DFT results

compound, symmetry, system, method, remark, result, experiment
RbHS, I4mm, -, SCAN, -, calculated bandgap energy 3.28 eV, -
tungstenite (tungsten(IV) sulfide), No. 194, +4.5% [0001]/[1-100] shear strain, optB88-vdW, -, energy difference ΔE with respect to the unstrained lattice 1.595 meV atom⁻¹; shear stress 0.553 GPa, -
tetragonal Cu2 Mg1 Mo1, No. 123, -, PET-OMAD-S (machine-learned potential), -, GH 52.32 GPa; VRH Young's modulus 138.8 GPa; single-crystal elastic constant C11 199.4 GPa; single-crystal elastic constant C12 85.07 GPa; single-crystal elastic constant C13 120.5 GPa; single-crystal elastic constant C33 153.3 GPa, -
cubic As1 Sr4, No. 221, fixed Ba4As cell, WC, "doubtful: the average over energy may be far from the value at the Fermi level itself, and can even change the other way", density of electronic states g(E) within roughly 0.2 eV on either side of the Fermi level 0.968 states/eV per atom, -
cubic Ag1 Al2 Ni1, No. 225, -, PET-OMat-S (machine-learned potential), -, heat of formation -0.26 eV atom⁻¹, -
SnC, P42/mnm, -, B1WC, -, calculated bandgap energy 1.85 eV, -
monoclinic In2O3 (diindium trioxide), No. 12, -, evGW0@r2SCAN, -, calculated lowest direct band-gap energy E_dir 2.458 eV, In2O3 (Ia-3): band gap = 2.6 eV
CoCuAl2, Pmc21, -, DFT-PBEsol, -, volume per atom 12.3 A^3/atom, -
tetragonal Si4 Sn1, No. 119, fixed GeSi4 cell, DFT-r2SCAN, without LO-TO splitting, highest optical phonon frequency at Γ 535 cm-1, -
orthorhombic Ga1 Mg2 Pd2, No. 71, -, DFT-PBEsol, without LO-TO splitting, highest optical phonon frequency at Γ 292 cm-1, -
InGaSSe, Cm, -, optB88-vdW, -, electron effective mass m* 0.10 m₀, -
cubic CoSn2 (cobalt distannide), No. 225, "biaxial ε∥ = -1%, (001) plane", PBEsol+DMFT, -, long-time d-shell moment in the paramagnet (maximum over sites) 0.106 μB; maximum instantaneous local moment of a d shell 1.334 μB; ratio of the quasiparticle effective mass to the band mass 1.246, -
rhombohedral Nb2 W5, No. 166, -, vdW-DF3-opt2, -, density of electronic states g(E) within roughly 0.2 eV on either side of the Fermi level 0.406 states/eV per atom, -
orthorhombic Al3 Bi2 Ga1 Sb2, No. 42, -3% strain applied along the [010] axis, DFT-r2SCAN, -, volume per atom 30.2 A^3/atom, -
tetragonal Au5 Cr2 Ir1, No. 139, -, PET-OMat-S (machine-learned potential), -, heat of formation 0.11 eV atom⁻¹, -
BSi2P, I-42d, -, DFT-PBEsol, -, bulk elastic modulus 124 GPa, -
tetragonal Ir1 Pt1 Sn4, No. 123, "biaxial ε∥ = +0.8%, (001) plane", DFT-PBEsol, -, energy difference ΔE with respect to the unstrained lattice 1.487 meV atom⁻¹; mean biaxial stress (tension positive) 1.420 GPa, -
Al4S4TeSe, Cm, -3% biaxial strain in the (100) plane, r2SCAN+rVV10, -, calculated bandgap energy 0.87 eV, -
tetragonal Ag2 Pb1 Te4 Zn1, No. 121, -, DFT-HSE06, -, heat of formation -0.25 eV atom⁻¹, -
Zn2SiO4-III, Pnma, +0.5% biaxial strain in the (010) plane, DFT-r2SCAN, -, min. optical phonon freq. at Γ (imag. as negative) 68.26 cm-1; average high-frequency dielectric constant 2.992; static refractive index n(0) averaged over directions 1.730, unstrained Zn2SiO4 (willemite): refractive index = 1.691 (natural mineral)
tetragonal K1 O4 Rb2 V1, No. 121, at 2.5 GPa, DFT (LDA), -, average high-frequency dielectric constant 2.896; static refractive index n(0) averaged over directions 1.702; birefringence (ne − no) -0.021, -
rhombohedral ZnSe (zinc monoselenide), No. 160, "under biaxial strain of +2% in the (0001) plane, other dimensions fixed", DFT-HSE06, -, avg. NN distance rNN 2.491 angstrom; shortest Se–X distance (X in the first shell) 2.489 angstrom; maximum distance from Se to its first-shell neighbors 2.507 angstrom, -
tetragonal Ga1 Hf1 Ir2, No. 139, "under biaxial strain of -2.4% in the (001) plane, other dimensions fixed", DFT-r2SCAN, -, density of electronic states g(E) within roughly 0.2 eV on either side of the Fermi level 0.221 states/eV per atom; average electron speed at the Fermi level 9.275 10⁵ m/s; energy difference ΔE with respect to the unstrained lattice 31.29 meV atom⁻¹; mean biaxial stress (tension positive) -14.13 GPa, -
orthorhombic Mn2 Sn1 Te4, No. 65, -, DFT (LDA), not the ground state, min. optical phonon freq. at Γ (imag. as negative) 48.71 cm-1, -
monoclinic Ge1 Li2 Pb1 S1 Se3, No. 8, -, DFT-PBEsol, -, bulk elastic modulus 34 GPa, -
rhombohedral Cd3 Mg1 S2 Se2, No. 160, at 3 GPa, PET-OMat-S (machine-learned potential), -, volume per atom 25.8 A^3/atom, -
PtS-type platinous oxide, -, -, DFT (LDA), -, heat of formation -0.50 eV atom⁻¹, formation enthalpy = -71.6 kJ/mol (298 K)
tetragonal Rh1 Sc4 Zr1, No. 123, -, DFT-HSE06, -, density of electronic states g(E) within roughly 0.2 eV on either side of the Fermi level 0.799 states/eV per atom, -
tetragonal Mg1 Sn2 Y1, No. 123, -, DFT-HSE06, -, min. optical phonon freq. at Γ (imag. as negative) 84.97 cm-1, -
CdHg2ZnTe4, Pmm2, -, DFT-HSE06, -, volume per atom 33.6 A^3/atom, -
orthorhombic Au1 La4 Ru1, No. 65, -, DFT-PBEsol, -, volume per atom 33.8 A^3/atom, -
ε-indium(II) selenide, -, +1.5% strain applied along the [11-20] axis, vdW-DF3-opt2, without LO-TO splitting, highest optical phonon frequency at Γ 217 cm-1, unstrained InSe (P-6m2): highest zone-centre phonon = 226 cm⁻¹ (Raman scattering)